First-principles data

formula, symmetry, case, method, remark, maximum zone-center phonon frequency (no LO-TO splitting) [cm^-1], experimental value
4H-CSi, -, +2.25% biaxial strain in the (0001) plane, PET-OMat-S (machine-learned potential), without LO-TO splitting, 874, "unstrained CSi (3-layer polytype, F-43m): highest zone-centre phonon 795 cm⁻¹ (Raman)"
Pb2SSe, Pmm2, -, PET-OMat-S (machine-learned potential), without LO-TO splitting, 97, -
LiPdGa2, Fm-3m, -, GGA-PBEsol, without LO-TO splitting, 365, -
Cl2EuHfO2, P4mm, -, MACE-MPA-0 (machine-learned potential), without LO-TO splitting, 534, -
AlCo, Pm-3m, on the lattice of CoSi, DFT-LDA, without LO-TO splitting, 390, -
AlInN2, P3m1, -2% biaxial strain in the (11-20) plane, GGA-PBEsol, without LO-TO splitting, 734, -
CsCl-type ClRb, -, +0.5% biaxial strain in the (110) plane, GGA-PBEsol, without LO-TO splitting, 103, "ClRb (Fm-3m): highest zone-centre phonon 118 cm⁻¹ (film, far-infrared transmission)"
CdSb2, Pna21, -, vdW-DF-C09, without LO-TO splitting, 197, -
Cl2NaTl, R-3m, -, GGA-PBE, without LO-TO splitting, 161, -
C3In3Sc, P-6m2, -, r²SCAN, without LO-TO splitting, 530, -
AlInSb2, P-4m2, +0.75% uniaxial strain along [001], PET-OMAD-S (machine-learned potential), without LO-TO splitting, 302, -
FeSe, -, 2D slab, GGA-PBE, doubtful; without LO-TO splitting, 330, -
collapsed tetragonal As2CaFe2, -, -, GGA-PBEsol, without LO-TO splitting, 334, -
Cl6GaSc, R3, -, PET-OMat-S+D3(BJ) (machine-learned potential), without LO-TO splitting, 331, -
KCuH3, I4/mcm, "+2.4% uniaxial strain along [110], other dimensions held", GGA-PBEsol, "doubtful: the cells may differ in a second way, such as a distortion that only some of them made, so their differences needn't come from the stated change; without LO-TO splitting", 1518, -
Cl2MoP2W, P-6m2, -, PBE+D3(BJ), without LO-TO splitting, 339, -
AsBrNa4, I4/mmm, -, SCAN, without LO-TO splitting, 212, -
CsCl-type AlRu, -, -, MACE-MPA-0 (machine-learned potential), without LO-TO splitting, 287, -
Hg3O14Pb3Sb2W, P321, -, CHGNet 0.3.0 (machine-learned potential), without LO-TO splitting, 678, -
CoSb3 skutterudite, -, -, r²SCAN, without LO-TO splitting, 268, highest zone-centre phonon 275 cm⁻¹ (infrared reflectivity)
Cl4IRb5, P4/mmm, on the lattice of Cs5Cl4I, PET-MAD-S 1.6 (machine-learned potential), without LO-TO splitting, 141, -
InO3Sc, R-3c, -, GGA-PBEsol, without LO-TO splitting, 642, -
tetragonal SrTiO3, I4/mcm, "+1.5% biaxial strain in the (001) plane, other dimensions held", GGA-PBEsol, without LO-TO splitting, 790, "unstrained SrTiO3 (cubic perovskite, Pm-3m): highest zone-centre phonon 546 cm⁻¹ (earlier experimental reports)"
alpha-Ti, -, -, r²SCAN, without LO-TO splitting, 169, -
SnTa2Zn, Pmmm, +1.6% biaxial strain in the (001) plane, PET-OMAD-S (machine-learned potential), without LO-TO splitting, 195, -
AgCl8CuY2, P-4, -, SevenNet-l3i5 (machine-learned potential), without LO-TO splitting, 299, -
Al5As2NP2, R3m, -, PET-OMAD-S (machine-learned potential), without LO-TO splitting, 683, -
GeMgN2, P-6m2, -, MACE-MPA-0 (machine-learned potential), without LO-TO splitting, 641, -
Au2AgSn, Fm-3m, -, SevenNet-0 (machine-learned potential), without LO-TO splitting, 88, -
GePtZr, F-43m, -, GGA-PBEsol, without LO-TO splitting, 212, -
Ga4N3P, P-43m, -, PET-OMAD-S (machine-learned potential), without LO-TO splitting, 556, -
F4MgZn, Cmmm, "+1.6% uniaxial strain along [010], other dimensions held", DFT-LDA, without LO-TO splitting, 523, -